{"compound": "HfNbCN", "space_group": "#160", "method": "DFT-PBEsol", "D(E) averaged from about 0.4 eV below to about 0.4 eV above E_F [states/eV per atom]": 0.312}
{"compound": "4H-copper(10-10) surface", "system": "8.9 Å film", "method": "DFT-PBE", "theoretical electronic band gap [eV]": 0.00, "observed": "bulk Cu (Fm-3m): band gap 0 eV (a metal, no gap)"}
{"compound": "niobium iridium silicide (NbIrSi)", "space_group": "#62", "system": "(001) facet, 7.3 Å film", "method": "revPBE", "D(E) averaged from about 0.2 eV below to about 0.2 eV above E_F [states/eV per atom]": 0.749}
{"compound": "quartz-type germania", "system": "neutral V_{O}, 27-atom cell", "method": "DFT-PBE", "theoretical maximum gap around the Fermi energy [eV]": 3.429, "theoretical E_gap (HOMO-LUMO) [eV]": 3.429, "observed": "undoped GeO2 (hexagonal, quartz type, P3121): band gap 6.6 eV"}
{"compound": "TiV2MoO10", "space_group": "P4mm", "method": "DFT-PBE", "ΔE_f [eV atom⁻¹]": -2.36}
{"compound": "bct tin", "space_group": "#139", "system": "Pb_{Sn}, 6.25% Pb", "method": "DFT (r2SCAN)", "remark": "doubtful", "D(E) averaged from about 0.4 eV below to about 0.4 eV above E_F [states/eV per atom]": 0.476}
{"compound": "AuGaSeTe(11-20) surface", "space_group": "#160", "system": "8.6 Å film", "method": "DFT-PBEsol", "conduction band minimum below the vacuum level [eV]": 4.29}
{"compound": "Ge2SSe", "space_group": "Pmc21", "system": "sheet, 2 layers", "method": "DFT (r2SCAN)", "theoretical electronic band gap [eV]": 1.46, "observed": "bulk Ge2SSe (alloy, Pnma): band gap 1.38 eV (polarised absorption and photoreflectance)"}
{"compound": "zirconium copper silicide (Zr3Cu4Si2)", "space_group": "#189", "method": "LDA (VWN)", "D(E) averaged from about 0.4 eV below to about 0.4 eV above E_F [states/eV per atom]": 0.420}
{"compound": "intermetallic CoPt", "space_group": "#51", "method": "MACE-MPA-0 (machine-learned potential)", "Hill-averaged shear modulus G_H [GPa]": 90.19, "aggregate Young's modulus Y (VRH) [GPa]": 239.2, "ν_VRH": 0.326, "isotropic aggregate V_P [km/s]": 4.724, "transverse elastic wave velocity in the polycrystal [km/s]": 2.400, "Θ_D (elastic) [K]": 336.6, "observed": "CoPt (phase not stated): Young's modulus 196.13 GPa (tempered after quenching, partly ordered)"}
{"compound": "strontium zirconium palladium antimonide (SrZrPd2Sb2)", "space_group": "#160", "system": "neutral Zr_{Sb} (3-fold site), 24-atom cell, from the pure elements", "method": "DFT-PBEsol", "E_form [eV]": 3.99}
{"compound": "In3Ga4P5As2", "space_group": "#8", "method": "DFT (r2SCAN)", "lattice parameter along the a axis [angstrom]": 17.62, "lattice constant b [angstrom]": 4.024, "c-axis length [angstrom]": 9.876}
{"compound": "tantalum niobium vanadium oxide (Ta2NbVO10)", "space_group": "#6", "method": "hybrid DFT (HSE06)", "remark": "doubtful: it includes the strain energy of another functional's geometry", "mixing energy relative to TaNbO5 and TaVO5 in the P2/m structure [meV/atom]": 0.964}
{"compound": "iridium platinum germanide (IrPtGe2)", "space_group": "#31", "system": "(100) facet, 5.5 Å film", "method": "DFT-PBE", "D(E) averaged from about 0.4 eV below to about 0.4 eV above E_F [states/eV per atom]": 0.455}
{"compound": "spinel CdAl2O4", "space_group": "Fd-3m", "system": "neutral Al vacancy, 28-atom cell", "method": "DFT-PBE", "total magnetization of the cell [μB]": 3, "largest local spin magnetic moment μ_spin [μB]": 0.362}
{"compound": "molybdenum rhenium selenide (MoRe2Se4)", "space_group": "#1", "system": "Ru_{Re} (site 2 of 4), 1 in 8", "method": "DFT-PBEsol", "remark": "doubtful: the moment doesn't fit the electron count, so bands are partly filled on this k-mesh", "total magnetization of the cell [μB]": 0.517, "largest local spin magnetic moment μ_spin [μB]": 0.186}
{"compound": "HfZrS4", "space_group": "P2/m", "system": "As substituting for S (next to 1 Hf and 2 Zr), under +2% of biaxial strain in the (100) plane ({0001} on the underlying hexagonal axes), 1 in 16", "method": "PET-MAD-S 1.6+D3(BJ) (machine-learned potential)", "substitutional energy [eV]": 2.74}
{"compound": "cesium silver gallium fluoride (Cs2AgGaF6)", "space_group": "#225", "system": "(110) facet, 12.7 Å film", "method": "PBE+D3", "conduction band minimum below the vacuum level [eV]": 3.70}
{"compound": "zinc-blende GaSb", "space_group": "F-43m", "system": "(110) surface, 4.3 Å film", "method": "PET-OMat-S (machine-learned potential)", "surface energy [J/m^2]": 0.38}
{"compound": "Li4TaBiNb2O12", "space_group": "C2", "method": "DFT-PBE", "remark": "doubtful: it includes the strain energy of another functional's geometry", "mixing energy relative to Li2TaNbO6 and Li2BiNbO6 in the C2/m structure [meV/atom]": 17.01}
{"compound": "HgZn7Se8", "space_group": "Pm", "method": "GLLB-SC", "hole effective mass m_h* harmonically averaged over directions [m_0]": 0.309}
{"compound": "InGaSSe", "space_group": "#156", "system": "isolated sheet, 2 layers", "method": "PBE+D3(BJ)", "hole effective mass m_h* harmonically averaged over directions [m_0]": 0.396}
{"compound": "D023 ZrAl3", "space_group": "I4/mmm", "system": "(100) surface, 6.0 Å film", "method": "DFT-PBE", "surface energy [J/m^2]": 1.71}
{"compound": "SnGeSi6O16", "space_group": "C2/m", "method": "DFT-PBEsol", "volume [Å3/atom]": 8.6}